First-principles data

## hexagonal CsI (space group No. 194)
DFT (r2SCAN) results
V/N: 59.0 A^3/atom
experiment: CsI (Pm-3m): volume = 47.62 Å³/atom (diffraction)

## Mg2Zn3Se5 (space group I-4m2)
DFT (r2SCAN) results
V/N: 24.1 A^3/atom

## triclinic ordered InAl₀.₅Ga₀.₅BAs₃ (space group No. 1)
DFT (PBEsol) results
V/N: 20.8 A^3/atom

## alpha-Si₃N₄
GFN1-xTB (tight binding) results
V/N: 11.4 A^3/atom
experiment: volume = 10.49 Å³/atom (diffraction)